First-principles data

1. In2BiBr (Imm2), +2.25% biaxial strain in the (001) plane: DFT-PBEsol density of electronic states g(E) within roughly 0.2 eV on either side of the Fermi level 0.338 states/eV per atom, ⟨vF⟩ 6.394 10⁵ m/s, energy relative to the unstrained structure 6.840 meV atom⁻¹, average in-plane stress (σxx + σyy)/2 (tensile > 0) 1.417 GPa
2. LiCuIn2Te4 (I-4), +3% biaxial strain in the (001) plane, other dimensions held: optB88-vdW calculated bandgap 0.51 eV
3. Sn₃PbBa₂O₉ (No. 123): PET-MAD-S 1.6 (machine-learned potential) average volume per atom 13.9 A^3/atom
4. Ga₃PAs₂ (No. 44): PW91 (remark: without LO-TO splitting) top zone-centre optical mode 347 cm^-1
5. Pd₂PtTi₃Ge₃ (No. 38): DFT-r2SCAN density of electronic states g(E) within roughly 0.2 eV on either side of the Fermi level 0.472 states/eV per atom
6. CoMgO₂ (No. 26): DFT-PBEsol (remark: not the ground state) average volume per atom 11.6 A^3/atom
7. wurtzite SiGe (P63mc): WC minimum optical phonon frequency ω_min at the Γ point (imaginary modes negative) 65.54 cm^-1
8. Fe₂ReYSi₂ (No. 65): DFT-PBE average volume per atom 15.0 A^3/atom
9. TlSr (No. 221): DFT-r2SCAN (remark: without LO-TO splitting) top zone-centre optical mode 91 cm^-1
10. ordered CuS₀.₅Se₀.₅ (No. 187): DFT-PBE average volume per atom 16.1 A^3/atom
11. PbZnPSb (No. 24): DFT-PBE average volume per atom 29.1 A^3/atom
12. TaYO₄ (No. 115), at 12 GPa: DFT-PBE calculated bandgap 2.30 eV; vs measured: TaYO4 (phase not stated) at ambient pressure: optical gap 5.0 eV (luminescence excitation spectrum)
13. CuAu-I ordered Ga₀.₅In₀.₅As: DFT-PBEsol average volume per atom 25.4 A^3/atom
14. Ba2TiPbO6 (P4/mmm), at 2.5 GPa: DFT-PBE average volume per atom 14.4 A^3/atom
15. NbSTe (No. 187), P-6m2 order with 5% unlike pairs: DFT (LDA) (remark: doubtful: it includes the strain energy of another functional's geometry) configurational energy relative to the ordered P6̄m2 structure containing 30% unlike pairs 3.205 meV atom⁻¹
16. CrCdCa₂O₅ (No. 9): PBE+U maximum site-projected spin moment 2.120 μB
17. Tl2PbSnICl5 (Pmmm): DFT (LDA) me* 0.20 m₀
18. Pt2Mo-type Ni₂V (No. 71), +2% uniaxial strain along [100], other dimensions held: MEAM (force field) (remark: doubtful: it relaxed to a cell whose proportions differ from the given one's by over 8%) energy relative to the unstrained structure 4.261 meV atom⁻¹, uniaxial stress (tension positive) 5.497 GPa
19. SnTiS₂Se₂ (No. 156): r2SCAN+rVV10 (remark: doubtful: the gap is so narrow that the bands may be inverted) harmonic mean of the directional hole effective masses 0.203 m₀
20. ZnNa₂SiO₄ (No. 7), +2.4% biaxial strain in the (001) plane, other dimensions held: DFT-PBE (remark: doubtful) harmonic mean of the directional hole effective masses 5.314 m₀
21. TiSrLiH₆ (No. 216), -1% uniaxial strain along [111]: DFT-PBEsol a 7.566 Å, density 2.277 g/cm^3, average nearest-neighbor distance 1.946 Å, shortest Li–X distance (X in the first shell) 1.921 Å, distance from lithium to the furthest atom in its first coordination sphere 1.947 Å, average lateral strain 0.326 %
22. Y2CdSe4 (Fd-3m): DFT (LDA) average volume per atom 27.0 A^3/atom
23. Ge₂ZrO₆ (No. 71): DFT-r2SCAN calculated direct gap Eg,dir 1.484 eV
24. Hf₂SrBaO₆ (No. 123): DFT-PBE me* 0.47 m₀
25. scheelite-type WCaO₄, at 6 GPa: r2SCAN+rVV10 me* 3.89 m₀
26. ordered Sr₅Ge₁.₅Si₁.₅ (No. 22): PET-OMAD-S (machine-learned potential) average volume per atom 31.3 A^3/atom
27. Pt₂NbSi₃ (No. 26): DFT-PBE (remark: doubtful: it includes the strain energy of another functional's geometry) formation enthalpy -0.64 eV atom⁻¹
28. AlMoTiC (No. 164), +3% biaxial strain in the (0001) plane, other dimensions held: DFT-PBEsol (remark: without LO-TO splitting) top zone-centre optical mode 616 cm^-1
29. Co (Fm-3m): DFT-PBE density of electronic states g(E) within roughly 0.2 eV on either side of the Fermi level 1.188 states/eV per atom, ⟨vF⟩ 3.697 10⁵ m/s, spin polarization P close to the Fermi level -74.44 %, modulus of rigidity (Hill average) 101.3 GPa, polycrystalline Young's modulus (Hill) 262.1 GPa, second-order elastic constant C11 292.1 GPa; vs measured: Young's modulus 199.7 GPa (β (fcc), 298 K), C11 225 GPa (298 K); Co (P63/mmc): shear modulus 76.3 GPa
30. hexagonal BiK₃ (No. 194): DFT-PBEsol formation enthalpy -0.38 eV atom⁻¹; vs measured: formation enthalpy -226.4 kJ/mol
31. LaBiGa2O6 (R32): PBEsol+U me* 0.40 m₀
32. Sn₃Zr₃N₈ (No. 146): DFT-PBE calculated bandgap 1.01 eV